Simulation summary

Li2TiF6 in P-31m, +2.25% shear strain between [0001] and [1-100]
functional: r2SCAN
static relative permittivity: 10.2

Zn2CdMgTe3S in Cm
functional: optPBE-vdW
formation energy: -0.65 eV per atom

HfZrVN3 in P63mc
functional: r2SCAN
electrical resistivity at 300 K: 54.7 μΩ-cm

Cd3BeSe2Te2 in Pmm2, using the BeMg3Se2Te2 cell parameters
functional: PBEsol
theoretical min. direct gap: 0.712 eV

r-BN
functional: GFN1-xTB (tight binding)
theoretical min. direct gap: 4.038 eV
lab value: BN (hexagonal (layered), P63/mmc): smallest direct gap 6.42 eV (film, 300 K, photocurrent excitation spectroscopy)

YHBrI in P63mc
functional: SCAN+rVV10
hole conductivity effective mass (directional harmonic mean): 0.931 m_0

NbCrBa2S4O2 in I4/mmm
functional: MS1
remark: not the ground state
maximum local spin moment: 2.820 Bohr magnetons

AlAgSeTe in Cc
functional: mBEEF
mean atomic volume: 27.6 A^3/atom

Sr4PBiO in I4mm
functional: LDA
me*: 0.23 m_0

InGa2B2Bi5 in R3m
functional: PET-MAD-S 1.6 (machine-learned potential)
modulus of rigidity (Hill average): 25.23 GPa
polycrystalline Young's modulus (Hill): 63.99 GPa
elastic stiffness coefficient c11: 74.18 GPa
elastic stiffness coefficient c12: 25.38 GPa
elastic stiffness coefficient c13: 29.37 GPa
elastic stiffness coefficient c33: 102.5 GPa

CrB-type NbB, (001) plane strained biaxially by +0.8%
functional: r2SCAN
density of states N(E) averaged over approximately EF ± 0.2 eV: 0.232 states/eV per atom
average band velocity magnitude at EF: 6.117 10⁵ m/s
E_strain: 2.618 meV per atom
average of the two in-plane principal stresses (tension taken as positive): 4.514 GPa

GaRh7 in Fm-3m
functional: r2SCAN
remark: without LO-TO splitting
ω_max(Γ): 265 1/cm

RuCuCaGe2 in I-4m2
functional: r2SCAN+rVV10
formation energy: -0.43 eV per atom

NiRhW2 in Pmm2
functional: MACE-MPA-0 (machine-learned potential)
bulk modulus K: 286 GPa

zircon-type ZrSiO4
functional: PET-OMAD-S (machine-learned potential)
mean phonon thermal conductivity κph at a temperature of 300 K: 20.99 W/m·K
κL (⊥ c, 300 K): 18.96 W/m·K
phonon thermal conductivity along the c-axis at 300 K: 25.06 W/m·K
directionally averaged lattice thermal conductivity at 300 K without isotope scattering: 21.45 W/m·K
lab value: thermal conductivity 0.05 W/(cm K), or 5 W/(m K) (zircon, ceramic), thermal conductivity 0.0401 W/(cm K) (zircon, single crystal, in the basal plane, 318.7 K, natural crystal with some impurity), thermal conductivity 4.8 W/(m K) (zircon, along c, 298 K)

MoWC in P-3m1
functional: PET-MAD-S 1.6 (machine-learned potential)
remark: without LO-TO splitting
ω_max(Γ): 611 1/cm

NbLuO4 in C2/m
functional: r2SCAN
mean atomic volume: 14.8 A^3/atom

TaBa2O4 in I4/mmm
functional: LDA
density of states N(E) averaged over approximately EF ± 0.2 eV: 0.302 states/eV per atom

MnCo4Fe in P6/mmm, +1.2% uniaxial strain parallel to [0001]
functional: OFR2
remark: doubtful
theoretical VBM–CBM gap: 0.00 eV

SiTe2 in Ibam
functional: r2SCAN+D3(BJ)
theoretical VBM–CBM gap: 0.42 eV

CdSnAs2 in P-4m2
functional: r2SCAN
formation energy: -0.18 eV per atom
lab value: CdSnAs2 (I-42d): formation enthalpy -60.7 kJ/mol

Ni2ReCa2 in C2/m, using the Ca2MnNi2 cell parameters
functional: PBEsol
density of states N(E) averaged over approximately EF ± 0.4 eV: 0.919 states/eV per atom
highest Γ-point phonon frequency of the simulation cell: 248.7 1/cm

BiSr2SbO6 in R-3, pressure: 2 GPa
functional: r2SCAN
a: 5.981 Å
lattice constant c: 14.12 Å
density: 6.855 g/cm^3
average nearest-neighbour interatomic distance: 2.122 Å
shortest Bi–X distance (X in the first shell): 2.317 Å
maximum first-shell Bi–neighbour separation r_max: 2.317 Å

AlCuCa in P-62m
functional: mBEEF
formation energy: -0.24 eV per atom

HgCu2SiS2Se2 in Fmm2
functional: PET-OMAD-S (machine-learned potential)
lowest optical phonon frequency at Γ (imaginary shown as negative): 35.16 1/cm
mean phonon thermal conductivity κph at a temperature of 300 K: 1.341 W/m·K
directionally averaged lattice thermal conductivity at 300 K without isotope scattering: 1.349 W/m·K

Ba3SrO4 in Cmmm
functional: r2SCAN
lowest optical phonon frequency at Γ (imaginary shown as negative): 63.68 1/cm

KAuCl2 in P63/mmc
functional: HISS+SOC
elastic stiffness coefficient c33: 26.98 GPa
elastic stiffness coefficient c44: 0.90 GPa
ν (Hill average): 0.414
vL (polycrystal): 1.977 km/s
polycrystalline shear wave velocity: 0.758 km/s
Debye temperature derived from elastic moduli: 75.75 K

InLiCs2Cl6 in P-3m1, +1.5% uniaxial strain parallel to [1-100]
functional: TASK
theoretical VBM–CBM gap: 5.32 eV

Cs2SeI4 in I4/mmm, (001) plane strained biaxially by +1.2%
functional: CHGNet 0.3.0+D3(BJ) (machine-learned potential)
E_strain: 0.300 meV per atom
average of the two in-plane principal stresses (tension taken as positive): 0.110 GPa

SnSe in P21/m
functional: r2SCAN+rVV10
theoretical VBM–CBM gap: 0.38 eV
lab value: SnSe (orthorhombic GeS type, Pnma): band gap 0.9 eV

Ba2AlTaO6 in Fm-3m
functional: PBEsol
mean atomic volume: 12.6 A^3/atom

Ra2ErMoO6 in Fm-3m
functional: PBEsol
formation energy: -2.79 eV per atom